Calculated properties

At the PET-MAD-S 1.6 (machine-learned potential) level, tetragonal CNTi4 (space group I-4m2) (+1% uniaxial strain along [100]) shows a volume of 13.0 Å³ per atom.

Experimentally, unstrained InGaO3 (P63/mmc) has a volume of 11.42 Å³/atom (diffraction). At the PBEsol level, monoclinic InGaO3 (space group C2/m) (+3% biaxial strain in the (001) plane) shows a volume of 12.9 Å³ per atom.